First-principles data

r²SCAN run on BaAg2PtAu (I4mm), at the lattice parameters of BaMg2PtAu finished: electrical resistivity at 300 K = 16.7 micro-ohm cm
Stillinger-Weber (force field) run on Zn5STe4 (Imm2) finished: wavenumber of the lowest-lying optical phonon at the Brillouin zone centre (negative if imaginary) = 53.16 cm-1
WC run on wurtzite ZnSe finished: atomic volume = 22.4 Å3/atom; vs measured: volume 22.39 Å³/atom (diffraction)
PBEsol+DMFT run on TaNbPt2S6Se2 (Cm), -4.5% (001) biaxial strain finished: largest long-lived d-shell local moment in the paramagnetic state = 0.152 μ_B, maximum equal-time d-shell moment = 1.678 μ_B, quasiparticle mass enhancement 1/Z = 1.041
r²SCAN run on Na2Pt3Se4 (Fmmm) finished: atomic volume = 23.3 Å3/atom
HSE06 run on Rb3NaI8 (Cm) (remark: doubtful: it includes the strain energy of another functional's geometry) finished: ΔEf = -1.12 eV/atom
optPBE-vdW run on La3LuCu4O4 (I4mm) finished: atomic volume = 19.4 Å3/atom
MACE-MPA-0 (machine-learned potential) run on Zr4In2BC (P-3m1) finished: bulk modulus = 109 GPa
r²SCAN run on Rb2K2BeAsP (R3m), uniaxial strain ε = -2% along [11-20] finished: wavenumber of the lowest-lying optical phonon at the Brillouin zone centre (negative if imaginary) = 38.07 cm-1, ⟨ε∞⟩ = 4.118, long-wavelength refractive index n∞ averaged over polarisation directions = 2.029
HSE06+D3(BJ) run on KSnFI2 (P2_1/m), -3% (001) biaxial strain (remark: without LO-TO splitting) finished: top zone-centre optical mode = 402 cm-1
PBEsol run on MgNb2Rh3 (P4/mmm) finished: c-axis resistivity–mean free path product = 10.88 10⁻¹⁶ Ω m²
HSE06 run on YTeF (R-3m) finished: atomic volume = 24.4 Å3/atom
SCAN run on AsCu3 (Pm-3m), at 3 GPa finished: electronic DOS in a window of about ±0.2 eV centered on the Fermi energy = 0.264 states/eV per atom
r²SCAN run on Be2AgGaSe4 (I-42m) finished: me* = 0.20 m0
N12-SX run on Ga7P4As3 (R3m) finished: theoretical band gap = 2.14 eV
r²SCAN run on KRbNa2Cd2Te4 (C222) finished: ⟨ε∞⟩ = 5.395, long-wavelength refractive index n∞ averaged over polarisation directions = 2.323